## La2IBr2 (space group No. 12)
r2SCAN+rVV10 results
saturation magnetic polarisation Js: 0.009 T
electron spin polarisation at εF: 10 %

## Ti4Ir7Sn6 (space group No. 229)
r2SCAN results
saturation magnetic polarisation Js: 0.039 T
electron spin polarisation at εF: 76 %

## Eu3Ga2P4 (space group No. 15)
r2SCAN results
saturation magnetic polarisation Js: 1.16 T
electron spin polarisation at εF: 100 %

## EuCd2I6 (space group No. 166)
r2SCAN+rVV10 results
saturation magnetic polarisation Js: 0.24 T

## Ca6Pd2Al (space group No. 71)
r2SCAN results
saturation magnetic polarisation Js: 0.028 T
electron spin polarisation at εF: -17 %

## Mn2FeGe3 (space group No. 65)
r2SCAN results
saturation magnetic polarisation Js: 0.81 T
electron spin polarisation at εF: -6 %

## ScCo6Si4 (space group No. 187)
r2SCAN results
saturation magnetic polarisation Js: 0.023 T
electron spin polarisation at εF: -1 %

## CuInCrS4 (space group No. 74)
r2SCAN results
saturation magnetic polarisation Js: 0.18 T
electron spin polarisation at εF: 72 %

## AgV(SO4)2 (space group No. 148)
r2SCAN+U results
saturation magnetic polarisation Js: 0.16 T

## SrCaFeO4 (space group No. 107)
r2SCAN+U results
saturation magnetic polarisation Js: 0.53 T
electron spin polarisation at εF: 100 %

## Gd3CuSnS7 (space group No. 173)
r2SCAN results
saturation magnetic polarisation Js: 0.31 T

## MnPO4 (space group No. 15)
r2SCAN+U results
saturation magnetic polarisation Js: 0.70 T

## Tl3Cr2PuSe6 (space group No. 12)
r2SCAN+rVV10 results
saturation magnetic polarisation Js: 0.43 T
electron spin polarisation at εF: 100 %

## ScTi3Fe8 (space group No. 160)
r2SCAN results
saturation magnetic polarisation Js: 0.96 T
electron spin polarisation at εF: -14 %

## NaMn5Se8 (space group No. 8)
r2SCAN results
saturation magnetic polarisation Js: 0.76 T
electron spin polarisation at εF: 100 %

## Tl2NiNp3O12 (space group No. 12)
r2SCAN results
saturation magnetic polarisation Js: 0.11 T

## CuAl2S4 (space group I-42m)
r2SCAN results
saturation magnetic polarisation Js: 0.082 T
electron spin polarisation at εF: -89 %

## Ba2MgRh4Sb3 (space group No. 115)
r2SCAN results
saturation magnetic polarisation Js: 0.040 T
electron spin polarisation at εF: -3 %

## Li7Cu6O12 (space group No. 2)
r2SCAN results
saturation magnetic polarisation Js: 0.046 T
electron spin polarisation at εF: 96 %

## MnSb2O6 (space group No. 150)
r2SCAN+U results
saturation magnetic polarisation Js: 0.18 T
lab value: saturation moment per atom 0.5444 μB (trigonal chiral layered, powder, in a saturating field, 2.4 K, pulsed-field magnetisation)

## Fe4Pt5 (space group I4/mmm)
r2SCAN results
saturation magnetic polarisation Js: 1.36 T
electron spin polarisation at εF: -52 %

## Fe6Pd12Zn (space group No. 148)
r2SCAN results
saturation magnetic polarisation Js: 0.99 T
electron spin polarisation at εF: -54 %

## La2NiAlO6 (space group No. 12)
r2SCAN+U results
saturation magnetic polarisation Js: 0.10 T

## La3ScZn4 (space group P4/mmm)
r2SCAN results
saturation magnetic polarisation Js: 0.042 T
electron spin polarisation at εF: 5 %